Calculated properties

[AM05] rutile TiO2 [P42/mnm], +1% biaxial strain in the (001) plane: cell volume per atom = 10.6 A^3/atom [lab value: unstrained TiO2 (P42/mnm): volume 10.41 Å³/atom (diffraction)]
[HSE06@PBE] InAl2GaPAs3 [Pm], +1.5% biaxial strain in the (001) plane: calculated minimum direct energy gap = 1.717 eV
[LDA] CuGaSiO4 [I212121], at 3 GPa (remark: doubtful): hole effective mass (harmonic mean over directions) = 8.117 m_0
[revTPSS] Hf2ZrC3 [P21/m] (remark: doubtful: it includes the strain energy of another functional's geometry): energy relative to the P2/m ordering = -0.746 meV atom⁻¹
[HSE06@PBE] WSeS, atomically thin sheet, +2.25% uniaxial strain along a shortest lattice vector: calculated bandgap energy = 2.04 eV
[SCAN] WMoSe4, atomically thin sheet, +2% biaxial strain in its plane: electron band mass = 0.37 m_0
[PBE+U] CaGd2HgO5 [I4/mcm]: cell volume per atom = 15.1 A^3/atom
[GGA-PBE] InGa3O6 [Cm], +2.25% uniaxial strain along [010]: maximum distance from O to its first-shell neighbors = 2.240 Å, avg. transverse strain εT = -0.664 %
[LDA] In4PAs2Sb [Pmm2], +1.2% biaxial strain in the (001) plane: cell volume per atom = 28.6 A^3/atom
[GGA-PBEsol] Pb2ZrSnO6 [Cm], +2.4% biaxial strain in the (001) plane, other dimensions held: strain energy per atom = 14.42 meV atom⁻¹, direction-averaged in-plane stress σip (positive for tension) = 6.696 GPa
[vdW-DF-cx] LaYAl2O6 [P4/mmm], +0.75% shear strain between [110] and [001]: hole effective mass (harmonic mean over directions) = 0.815 m_0
[PBE+SOC] NbTi3Si8 [Pmm2]: density of electronic states g(E) within roughly 0.4 eV on either side of the Fermi level = 0.330 states/eV per atom
[GFN1-xTB (tight binding)] hcp Rh [P63/mmc], +2.4% uniaxial strain along [11-20], other dimensions held: frequency of the lowest Γ-point optical mode (negative values denote imaginary frequencies) = 85.05 cm⁻¹
[GGA-PBEsol] hexagonal InGaO3 [P63/mmc]: frequency of the lowest Γ-point optical mode (negative values denote imaginary frequencies) = 82.19 cm⁻¹, mean electronic dielectric constant ε∞ = 4.545, static refractive index n(0) averaged over directions = 2.132
[MACE-MPA-0 (machine-learned potential)] SnZnO2 [R3m]: E_form = -1.25 eV per atom
[r²SCAN] In2PAs [P-4m2]: hole effective mass (harmonic mean over directions) = 0.095 m_0
[LDA] Mg2HfTiO6 [Fm-3m]: E_form = -2.89 eV per atom
[Tersoff (force field)] Si4C [Cm], -0.5% biaxial strain in the (0001) plane: cell volume per atom = 15.6 A^3/atom
[GGA-PBE] NaLiNb2O6 [R3], +2.25% shear strain between [0001] and [11-20]: electron band mass = 1.08 m_0
[GGA-PBEsol] Ti3Ir3Ge2Si [P3]: cell volume per atom = 14.8 A^3/atom
[PBE+D3(BJ)] trigonal Te [P3221], -2.25% biaxial strain in the (0001) plane, other dimensions held (remark: without LO-TO splitting): highest Γ-point phonon frequency = 129 cm⁻¹ [lab value: unstrained Te (trigonal, P3121): highest zone-centre phonon 140 cm⁻¹ (300 K, Raman scattering)]
[GGA-PBE] wurtzite SiC: cell volume per atom = 10.6 A^3/atom [lab value: volume 10.34 Å³/atom (diffraction)]
[GGA-PBE] HfWC2 [P4/mmm], on the lattice of HfTiC2: avg. NN distance rNN = 2.250 Å, average of the 6 shortest interatomic distances from the W site = 2.255 Å
[GGA-PBE] Hf2MnCo [I4mm] (remark: doubtful: the average over energy may be far from the value at the Fermi level itself, and can even change the other way): density of electronic states g(E) within roughly 0.4 eV on either side of the Fermi level = 0.696 states/eV per atom